LiAgGa2S4 (I-42m) / HSE06@PBE / calculated minimum vertical band gap 2.597 eV
Pt (Fm-3m) / PBEsol / single-crystal elastic constant C44 78.09 GPa / Poisson's ratio (Hill) 0.394 / longitudinal sound velocity vl (polycrystalline) 4.185 km s⁻¹ / shear sound speed (polycrystalline) 1.749 km s⁻¹ / elastic-constant Debye temperature TD 238.8 K [observed: C44 = 76 GPa (fcc), Poisson's ratio = 0.39, longitudinal speed of sound = 3.96 km/s (298 K), transverse speed of sound = 1730 m/s (293 K), Debye temperature = 230 K (approximate value)]
anatase-type SnO₂ (I4₁/amd), -3% biaxial strain in the (100) plane / PBEsol / average volume per atom 13.2 Å3/atom [observed: unstrained SnO2 (P42/mnm): volume = 11.97 Å³/atom (diffraction)]
hexagonal Ba₂Sc₂CAs₂ (P6̄m2) / PBEsol / E_f -0.37 eV atom⁻¹